{"formula": "baddeleyite-type TiO2", "sg": "P21/c", "case": "-0.5% biaxial strain in the (010) plane", "xc": "revPBE", "atomic volume [Å³ per atom]": 10.1, "experiment": "unstrained TiO2 (P21/c): volume = 8.68 Å³/atom (diffraction)"}
{"formula": "rhombohedral LaAgO2", "sg": "R-3m, No. 166", "xc": "r2SCAN", "remark": "without LO-TO splitting", "ω_max(Γ) [cm⁻¹]": 576}
{"formula": "HfTiSi4", "sg": "Amm2", "case": "+1.5% uniaxial strain along [100]", "xc": "PBEsol", "atomic volume [Å³ per atom]": 15.1}
{"formula": "cubic CaMnCo4O8", "sg": "F-43m, No. 216", "xc": "PBE+U", "lattice constant a [Å]": 8.383}
{"formula": "rhombohedral PbSiCSn", "sg": "R3m, No. 160", "xc": "LDA", "density of states within about 0.2 eV of the Fermi energy [states/eV per atom]": 0.330}
{"formula": "monoclinic Ga3AlN3P", "sg": "Cm, No. 8", "case": "-3% uniaxial strain along [001], other dimensions held", "xc": "PBEsol", "density of states within about 0.2 eV of the Fermi energy [states/eV per atom]": 0.015, "E_strain [meV/atom]": 9.340, "uniaxial stress (tension positive) [GPa]": -7.617}
{"formula": "CuPt-type In0.5Ga0.5P", "case": "+1% biaxial strain in the (0001) plane", "xc": "PET-OMAD-S (machine-learned potential)", "E_strain [meV/atom]": 2.069, "mean biaxial stress (tension positive) [GPa]": 1.429}
{"formula": "hexagonal BiNbC2", "sg": "P6_3mc, No. 186", "case": "at 1 GPa", "xc": "r²SCAN+D3(BJ)-ATM", "atomic volume [Å³ per atom]": 18.8}
{"formula": "hexagonal LuAl3C3", "sg": "P6_3/mmc, No. 194", "xc": "HSE06", "theoretical bandgap [eV]": 0.71}
{"formula": "monoclinic Sc3Ga2AlN6", "sg": "Cm, No. 8", "case": "at 8 GPa", "xc": "r²SCAN+D3(BJ)", "harmonic mean of the directional hole effective masses [m0]": 0.605}
{"formula": "InGaAlAs3", "sg": "P3m1", "xc": "LDA", "theoretical E_g (direct) [eV]": 0.165}
{"formula": "cubic ordered Sn0.125Si0.875", "sg": "P-43m, No. 215", "xc": "PBE", "remark": "doubtful: the gap is so narrow that the bands may be inverted", "CBM effective mass [m0]": 0.24}
{"formula": "trigonal ordered Cd0.5Zn0.5Se", "sg": "P3m1, No. 156", "case": "-2% uniaxial strain along [1-100]", "xc": "Stillinger-Weber (force field)", "E_strain [meV/atom]": 2.840, "uniaxial stress (tension positive) [GPa]": -1.790}
{"formula": "Al2AsSb", "sg": "R3m", "case": "+1.5% biaxial strain in the (0001) plane", "xc": "PBE+D3(BJ)", "E_strain [meV/atom]": 4.433, "mean biaxial stress (tension positive) [GPa]": 1.895}
{"formula": "rock salt CuO", "case": "at 8 GPa", "xc": "PBE", "total DOS at the Fermi energy [states/eV per atom]": 0.723, "mean Fermi velocity ⟨v_F⟩ [10⁵ m/s]": 4.689}
{"formula": "C14 TaCo2", "sg": "P63/mmc", "case": "spins ferromagnetic", "xc": "PBE", "formation energy from the elements [eV per atom]": -0.21}
{"formula": "rhombohedral AuAg3", "sg": "R-3m, No. 166", "xc": "PBE", "theoretical bandgap [eV]": 0.00}
{"formula": "cubic ordered Ge0.5Si0.5O2", "sg": "F-43m, No. 216", "xc": "r2SCAN", "remark": "doubtful", "harmonic mean of the directional hole effective masses [m0]": 1.742}
{"formula": "β-PbO2", "xc": "r2SCAN", "mass density [g/cc]": 9.332, "mean nearest-neighbour (NN) spacing [Å]": 2.170, "lattice constant a [Å]": 4.994, "cell length c [Å]": 3.413, "average nearest-neighbor distance at the 6-coordinate Pb site [Å]": 2.179, "experiment": "density = 9.37 g/cm³ (298 K), a = 4.95 Å"}
{"formula": "triclinic TaSbO5", "sg": "P1, No. 1", "case": "P1 order with 33% unlike pairs", "xc": "PBEsol", "ΔE relative to the Pm configuration [meV/atom]": -17.07}
{"formula": "orthorhombic PdSn", "xc": "AM05", "density of states within about 0.2 eV of the Fermi energy [states/eV per atom]": 0.244}
{"formula": "monoclinic ZrO2", "xc": "SevenNet-0+D3(BJ) (machine-learned potential)", "atomic volume [Å³ per atom]": 11.9, "experiment": "volume = 11.74 Å³/atom (diffraction)"}
{"formula": "LuF3", "sg": "P-3m1", "case": "at 4 GPa", "xc": "PBEsol", "ε(0)": 9.4, "experiment": "LuF3 (Pnma) at ambient pressure: static permittivity = 9.093 (along a, 295 K, polarized infrared reflectance)"}
{"formula": "rhombohedral BaCaOS", "sg": "R3m, No. 160", "xc": "PBE", "mass density [g/cc]": 4.091, "mean nearest-neighbour (NN) spacing [Å]": 2.739, "lattice constant a [Å]": 3.992, "cell length c [Å]": 19.89, "average nearest-neighbor distance at the 6-coordinate Ca site [Å]": 2.751}